r2SCAN+rVV10 run on PdBa2H6 (C2/m, #12) finished: enthalpy of formation = -0.5 eV/atom
r2SCAN run on BiCd2O6As (Cmc2_1, #36) finished: max. k_t² = 0.2 %, largest d_33 over all crystal orientations = 5.0 pC/N, maximum longitudinal piezoelectric stress coefficient = 0.12 C/m2, maximum effective transverse piezoelectric coefficient e31,f = 0.82 C/m2, maximum longitudinal piezoelectric voltage coefficient = 29.8 mV m/N, highest thin-film figure of merit for energy harvesting (e31,f²/ε) = 4.3 GPa
r2SCAN run on Mo4NbHf (C2/m, #12) finished: magnetic moment = 0.0 μB/atom
r2SCAN+rVV10 run on AuTlTe (P6_3/mmc, #194) finished: magnetic moment = 0.0 μB/atom
perturbation theory for the dielectric response (r2SCAN) run on SnNaBr3 (R3c, #161) finished: electronic dielectric constant used for the polaron calculation = 4.13
r2SCAN run on TiFeTe (F-43m, #216) finished: magnetic moment = 0.0 μB/atom
HSE06 run on Ni3Ti2NaSb3 (Imm2, #44) finished: calculated smallest direct gap = 1.16 eV
the Bethe-Salpeter equation (on r2SCAN's bands) run on MoRb2Cs2O5 (C2, #5), gap: HSE06 finished: BSE-calculated electron–hole binding energy of the lowest-lying spin-singlet exciton = 2.249 eV, first bright exciton energy above S_1 = 450 meV, total oscillator strength density of the lowest-lying bright exciton = 0.12 per nm³, oscillator strength f of the lowest-energy bright exciton, maximized over light polarization = 0.4 per nm³, exciton singlet–triplet splitting = 391.8 meV
r2SCAN+rVV10 run on beta-V2O5 (P21/m) finished: calculated smallest direct gap = 1.84 eV [experiment: V2O5 (Pmmn): smallest direct gap = 2.3 eV (powder, diffuse reflectance)]
r2SCAN, from the optical spectrum run on SnPdMg (Pnma, #62) finished: intraband plasma frequency = 5.17 eV
r2SCAN+rVV10 run on chalcopyrite AgAlSe2 (I-42d) finished: calculated smallest direct gap = 1.77 eV [experiment: band gap = 2.55 eV (chalcopyrite)]
HSE06 run on TlOCl (R-3m, #166) finished: calculated smallest direct gap = 2.02 eV
HSE06 run on ordered Ga0.5Al0.5Sb (Pmc2_1, #26) finished: calculated E_g = 1.1 eV
r2SCAN+rVV10 run on NiK2Te2 (Immm, #71) finished: lowest optical phonon frequency = 50 1/cm, top of the phonon spectrum at Γ with the LO–TO correction applied = 246 1/cm
r2SCAN run on Ni5LaH6 (P3m1, #156) (remark: the magnetic order is undecided) finished: magnetic moment = 0.1 μB/atom
r2SCAN+D4 run on r-BN (R3m) finished: theoretical density = 2.32 g/cm^3, ΔE vs. competing phases = -1248 meV atom⁻¹ [experiment: density = 2.25 g/cm³ (rhombohedral)]